r2SCAN run on ordered Tl₂Cd₀.₅Hg₀.₅SiSe₄ (P4̄2m), in the unit cell of Tl₄CdHgSi₂Te₈ finished: theoretical band gap = 1.33 eV
r2SCAN run on Zn3TlInSe6 (R3) finished: unit-cell edge length a = 7.021 Å, unit-cell parameter c = 20.09 Å, ρ = 5.746 g/cm^3, average nearest-neighbour interatomic distance = 2.485 Å
HSE06+D3 run on Sn₃Pt₂S₇Se₃ (P3m1) finished: unit-cell edge length a = 3.643 Å, unit-cell parameter c = 29.13 Å, ρ = 5.990 g/cm^3, average nearest-neighbour interatomic distance = 2.518 Å
HSE06 run on Ba₃Mg₄Zn₂Sb₆ (P31m) finished: theoretical minimum direct band gap = 1.238 eV, directional harmonic mean hole mass ⟨1/m_h*⟩⁻¹ = 0.208 m0
PET-OMat-S (machine-learned potential) run on MnZnSc₄Se₈ (F4̄3m) finished: volume = 24.5 Å^3/atom
LDA run on S (P4₁2₁2), at 4 GPa finished: volume = 17.8 Å^3/atom; vs lab value: S (Fddd) at ambient pressure: volume = 25.76 Å³/atom (298 K, diffraction)
r2SCAN run on Y₃ScIn₄O₁₂ (Pm) finished: volume = 12.7 Å^3/atom
TASK run on SiTe₂ (I4/mcm) finished: theoretical minimum direct band gap = 1.198 eV
PBEsol run on Nb₂W₄C₃N₃ (P3m1) (remark: without LO-TO splitting) finished: highest Γ-point phonon frequency = 729 cm⁻¹
r2SCAN run on CaRhCoP₂ (I4̄m2), at 8 GPa finished: N(E) within ~0.2 eV of E_F = 0.435 states/eV per atom, degree of spin polarisation around E_F = 24.67 %, largest single-site spin moment (m_max) = 0.955 μB
HSE06 run on BaAgAl₃ (I4mm) finished: wavenumber of the lowest-lying optical phonon at the Brillouin zone centre (negative if imaginary) = 93.55 cm⁻¹
HSEsol run on β-CuCNS (R3m), biaxially strained by -1% in the (101̄0) plane finished: theoretical band gap = 3.35 eV; vs lab value: unstrained CuCNS (beta, hexagonal (rhombohedral), R3m): band gap = 3.6 eV (powder, UV-visible absorption)
HISS+SOC run on TaCo2Al5 (I4/mmm) finished: volume = 13.3 Å^3/atom
r2SCAN run on BaRa₂Al₃Si₃H₃ (R3) finished: C33 = 76.51 GPa, C44 = 41.07 GPa, Poisson's ratio (Voigt–Reuss–Hill average) = 0.195, longitudinal wave velocity of the polycrystalline aggregate = 4.695 km s⁻¹, aggregate shear-wave velocity V_S = 2.892 km s⁻¹, Debye temperature from elastic constants = 338.5 K
r2SCAN run on V₁₀Ru (C2/m), biaxially strained by -1% in the (001) plane finished: theoretical band gap = 0.00 eV
HSE06 run on ordered Hg₀.₇₅Mg₀.₂₅S (Amm2), +2.4% shear deformation between [001] and [010] finished: theoretical minimum direct band gap = 1.116 eV, strain energy = 1.234 meV per atom, shearing stress = 0.651 GPa
PBEsol run on B6NP5 (Pmm2), -3% biaxial strain in the (001) plane finished: directional harmonic mean hole mass ⟨1/m_h*⟩⁻¹ = 0.334 m0, median optical transition energy = 6.254 eV, strain energy = 26.36 meV per atom, average in-plane stress (tensile positive) = -13.82 GPa
r2SCAN+D3(BJ) run on NaAs4N3O6 (P6/mmm) finished: onset of the high-absorption region (α ≥ 10/μm) = 4.257 eV, reflectance R at λ = 589 nm = 11.35 %, n at 589 nm = 2.016, extinction coefficient at 589 nm = 0.000, n at 193 nm = 2.087, extinction coefficient at 193 nm = 0.757
HSE06 run on Mo₁₀B₄AsP (I422) finished: volume = 12.4 Å^3/atom
r2SCAN run on Mn5Fe2Ni7 (P4/mmm) finished: volume = 12.2 Å^3/atom
BEEF-vdW run on AgCo₄ (I4/m) (remark: doubtful: it includes the strain energy of another functional's geometry) finished: E_f = 0.32 eV atom⁻¹
r2SCAN run on HfZr₂Pt₄Bi₄ (Ama2) finished: relative energy vs. I4̄2m ordering = 4.501 meV per atom
PET-OMat-S (machine-learned potential) run on LaGa₂ (P6/mmm), uniaxial strain ε = +2% along [11̄00] finished: wavenumber of the lowest-lying optical phonon at the Brillouin zone centre (negative if imaginary) = 43.16 cm⁻¹
r2SCAN run on Ta₃Cr₂ (I4/mmm), in the unit cell of V₃Cr₂ finished: N(E) within ~0.2 eV of E_F = 0.695 states/eV per atom
r2SCAN run on ordered MgTe₀.₅Se₂.₅ (C2/c) finished: E_f = -0.59 eV atom⁻¹
PBEsol run on TiV₃Si₂C₆ (P3m1) finished: E_f = 0.08 eV atom⁻¹
LDA run on ordered In₀.₅Al₀.₅S₀.₂₅Te₀.₇₅ (P3m1) (remark: doubtful: it includes the strain energy of another functional's geometry) finished: E_f = -0.36 eV atom⁻¹
HSE06 run on Ag₃TaSSe₃ (R3m), biaxially strained by +2% in the (112̄0) plane finished: theoretical minimum direct band gap = 3.018 eV, directional harmonic mean hole mass ⟨1/m_h*⟩⁻¹ = 0.726 m0, strain energy = 2.476 meV per atom, average in-plane stress (tensile positive) = 0.658 GPa
PET-MAD-S 1.6 (machine-learned potential) run on CrB-type YSi, +1.5% shear deformation between [001] and [010] finished: strain energy = 0.727 meV per atom, shearing stress = 0.730 GPa
PBEsol run on MgMoIr₂ (P4/mmm) finished: wavenumber of the lowest-lying optical phonon at the Brillouin zone centre (negative if imaginary) = 109.3 cm⁻¹
SCAN run on Hf₂CSe MAX phase, biaxially strained by +0.8% in the (0001) plane finished: N(E) within ~0.2 eV of E_F = 0.165 states/eV per atom, strain energy = 2.148 meV per atom, average in-plane stress (tensile positive) = 2.763 GPa
r2SCAN run on γ-Y₂Si₂O₇ finished: theoretical minimum direct band gap = 5.670 eV